Calculated properties

1. tetragonal CuSnO2 (P4mm, #99), 2D sheet, 1L: PBE+D3(BJ) (remark: doubtful) cleaving energy 0.38 J/m^2
2. LuLaTe6, Se_Te (next to 1 La and 4 Lu) in a sheet, +2.4% in-plane biaxial strain, 16.7% Se doping: DFT (PBEsol) (remark: doubtful) density of states within about 0.4 eV of the Fermi energy 0.298 states/eV per atom
3. orthorhombic NiRhCuAl (Pmm2, #25): DFT (PBEsol) lowest zone-center optical phonon frequency (negative if imaginary) 146.5 cm⁻¹
4. orthorhombic FeSb2 (Pnnm, #58), (001) slab, 6.2 Å slab: DFT (PBE) (remark: doubtful: it includes the strain energy of another functional's geometry) specific surface energy 1.28 J/m^2
5. cubic Ga4SbP3 (P-43m, #215): DFT (PBE) average volume per atom 23.0 Å3/atom
6. α-NaAlO2, (11-20) slab, 8.6 Å slab: HSE06 hybrid DFT calculated smallest valence-to-conduction band gap at the same k-point 4.540 eV
7. WSeTe (P-3m1), sheet, 2 layers: DFT-LDA ionization potential (IP) 4.29 eV
8. YVS6 (Pm), sheet, 1 layer: DFT-LDA (remark: doubtful) work function Φ 6.03 eV
9. 6H-ZnS, (10-10) slab, 7.8 Å slab: PET-OMat-S (machine-learned potential) specific surface energy 0.73 J/m^2
10. B20 CoSi (P2_13, #198), (001) slab, 8.8 Å slab: DFT (PBEsol) work function Φ 4.60 eV [experiment: CoSi (P213): work function = 4.87 eV (polycrystal)]
11. β-InSe (P6_3/mmc, #194), 2D sheet, 1L: HSE06@PBE calculated band gap E_g 2.29 eV [experiment: bulk InSe (P63/mmc): band gap = 1.28 eV]
12. trigonal CaH12O6Br2 (P321, #150), neutral v_Br, 42-site supercell: DFT (PBEsol) mean radial shift ⟨Δr⟩ of the defect's first neighbours (negative if inward) 0.061 Å, maximum host-atom displacement 0.368 Å